When CoCuIn<sub>2</sub> (P-6m2, #187) (pressurized to 3 GPa) is calculated with revPBE, the density of states within about 0.2 eV of the Fermi level is 0.650 states/eV per atom, the spin polarisation near the Fermi level is -25.38 % and the largest spin moment on one atom is 0.903 μB.

We ran PET-OMat-S+D3(BJ) (machine-learned potential) on Ba<sub>4</sub>HfO<sub>6</sub> (R-3c, #167) (+0.5% (0001) biaxial strain) and found that its energy relative to the unstrained cell is 0.451 meV/atom and its mean in-plane stress, positive in tension is 0.780 GPa.

We ran AM05 on ordered Hf<sub>0.25</sub>Zr<sub>0.75</sub>C (Pm-3m, #221) and found that its computed band gap is 0.00 eV.

We ran RPBE on C14 HfFe<sub>2</sub> (P6<sub>3</sub>/mmc, #194) (pressurized to 5 GPa) and found that its net magnetic moment is 1.03 μB per atom. Experiment gives HfFe2 (Fd-3m) at ambient pressure a net moment of 1.12 μB/atom (at 4.2 K).

We ran RPBE on ordered Sc<sub>0.5</sub>In<sub>0.5</sub>N (C2/m, #12) (remark: doubtful) and found that its hole mass (harmonic mean over directions) is 0.609 m_e.

When AuInSn<sub>2</sub> (P-3m1, #164) is calculated with PBE, the density is 8.300 g/cm³, the mean distance to the nearest neighbour is 2.923 Å, the lattice constant a is 4.535 Å, the lattice constant c is 6.169 Å and the mean distance from the In site to its 8 nearest neighbours is 3.203 Å.

When L10 MnPd (P4/mmm, #123) is calculated with PBE, the lattice constant a is 2.848 Å, the lattice constant c is 3.655 Å, the density is 9.035 g/cm³, the mean distance to the nearest neighbour is 2.720 Å, the shortest distance from Mn to its first shell of neighbours is 2.720 Å and the longest distance from Mn to its first shell of neighbours is 2.848 Å. In the lab, MnPd (P4/mmm) shows a = 2.877, c = 3.585 Å (diffraction).

When SrAgSF (P4/nmm, #129) (-2.4% [001] uniaxial strain) is calculated with PBEsol, the energy relative to the unstrained cell is 1.914 meV/atom and the uniaxial stress, positive in tension is -1.271 GPa.

When Ba<sub>2</sub>ZrTiO<sub>6</sub> (Fm-3m, #225) is calculated with r2SCAN, the computed band gap is 2.94 eV. In experiments on Ba2ZrTiO6 (alloy, Pm-3m), the band gap is 3.3 eV (diffuse reflectance).

When cubic barium titanium oxide (Pm-3m, #221) (ε = +1% along [110], all other strain components zero) is calculated with PBEsol, the mean electron effective mass is 0.57 electron masses. In experiments on unstrained BaTiO3 (phase not stated), the electron mass is 10 m_e (smallest effective mass, slightly oxygen-deficient).

When RbCs<sub>4</sub>F<sub>3</sub>Br<sub>2</sub> (P4/mmm, #123) is calculated with PBEsol, the hole mass (harmonic mean over directions) is 1.240 m_e.

When TaNbAsP (Imm2) (+1% biaxial strain in the (100) plane) is calculated with LDA (remark: doubtful: the k-mesh, or the interpolation on it, may be too coarse), the density of states within about 0.2 eV of the Fermi level is 0.148 states/eV per atom.

We ran PBEsol on Sc<sub>2</sub>O<sub>3</sub> (scandium(III) oxide) (R-3c, #167) (-1% [0001] uniaxial strain) and found that its mean transverse strain is 0.240 %.

When MgHgS2 (P-4m2) (-2.4% biaxial strain in the (001) plane) is calculated with PBEsol, the volume is 23.6 Å³ per atom.

We ran r2SCAN on Ti2SiGeO8 (Immm) (+1.5% biaxial strain in the (001) plane) and found that its hole mass (harmonic mean over directions) is 1.660 m_e and its mean in-plane stress, positive in tension is 10.38 GPa.

We ran PBE on hcp cobalt metal and found that its density of states within about 0.2 eV of the Fermi level is 0.894 states/eV per atom, its spin polarisation near the Fermi level is -66.06 % and its largest spin moment on one atom is 1.700 μB. Experiment gives Co (P63/mmc) an ordered moment of 1.72 μB (for Co, 0 K, neutron diffraction).

When Li<sub>6</sub>BiSbO<sub>8</sub> (P2, #3) is calculated with PBEsol, the mean electron effective mass is 0.64 electron masses.

When a 2D slab of ordered NiSe<sub>0.5</sub>Te<sub>0.5</sub> is calculated with PBEsol, the lattice constant a is 3.535 Å, the mean distance to the nearest neighbour is 2.375 Å and the height between the outermost atoms is 3.316 Å.

We ran PET-OMAD-S (machine-learned potential) on GaAl<sub>2</sub>As<sub>2</sub>P (P3m1, #156) and found that its formation energy is -0.43 eV per atom.

We ran WC on V<sub>6</sub>O<sub>7</sub>F<sub>5</sub> (Amm2, #38) (Amm2 atomic arrangement with 62% mixed pairs) and found that its density of states within about 0.4 eV of the Fermi level is 0.510 states/eV per atom, its spin polarisation near the Fermi level is 95.52 % and its largest spin moment on one atom is 1.548 μB.

We ran PBEsol on KSrCO<sub>3</sub>F (P-6m2, #187) and found that its lattice constant a is 5.238 Å, its lattice constant c is 4.695 Å, its density is 3.062 g/cm³, its mean distance to the nearest neighbour is 1.829 Å, its shortest distance from Sr to its first shell of neighbours is 2.347 Å and its longest distance from Sr to its first shell of neighbours is 2.628 Å. In the lab, KSrCO3F (P-6m2) shows a = 5.26, c = 4.696 Å.

We ran revPBE on SnGeSeTe (Pmm2, #25) and found that its computed band gap is 0.00 eV.

When TiPtSe<sub>4</sub> (P2/m, #10) is calculated with MACE-MPA-0 (machine-learned potential) (remark: doubtful: it includes the strain energy of another functional's geometry), the formation energy is -0.63 eV per atom.

When ordered AgCl<sub>0.25</sub>I<sub>0.75</sub> (P3m1, #156) is calculated with r2SCAN, the computed band gap is 1.50 eV.

We ran HSE06 on Cs<sub>3</sub>Bi (caesium bismuthide) (Fm-3m, #225) (at the lattice parameters of Cs<sub>3</sub>Sb) and found that its computed band gap is 0.90 eV. Experimentally, unstrained Cs3Bi (β, Fm-3m) has a band gap of 0.55 eV.

We ran HSE03 on ordered Ge<sub>0.25</sub>Si<sub>0.75</sub>O<sub>2</sub> (C2, #5) and found that its computed smallest direct gap is 6.435 eV.

When MoOSe (P2<sub>1</sub>3, #198) is calculated with PBE, the density of states within about 0.4 eV of the Fermi level is 0.939 states/eV per atom.

We ran PBE+D3(BJ) on Hf<sub>4</sub>PtS<sub>2</sub>Se<sub>8</sub> (P3m1, #156) (remark: doubtful: the gap is so narrow that the bands may be crossed or inverted) and found that its computed smallest direct gap is 0.783 eV.

When GeSb2Te4 (I-4m2) is calculated with SevenNet-0 (machine-learned potential), the volume is 32.5 Å³ per atom.

We ran PBEsol on HgSnBi<sub>2</sub> (R3m, #160) and found that its density of states within about 0.2 eV of the Fermi level is 0.249 states/eV per atom and its mean Fermi velocity is 5.642 10⁵ m/s.

We ran LDA on InNbS<sub>4</sub> (P-6m2, #187) (+2.4% (0001) biaxial strain) and found that its density of states within about 0.2 eV of the Fermi level is 1.134 states/eV per atom.

When ordered Sc<sub>0.8</sub>Ga<sub>0.2</sub>N (C2/m, #12) (+2% (100) biaxial strain) is calculated with r2SCAN, the computed smallest direct gap is 1.645 eV.